antiferrodistortive TiSrO$_{3}$; PBEsol+U; average volume per atom: 12 Å³/atom [measured: volume 11.84 Å³/atom (diffraction)]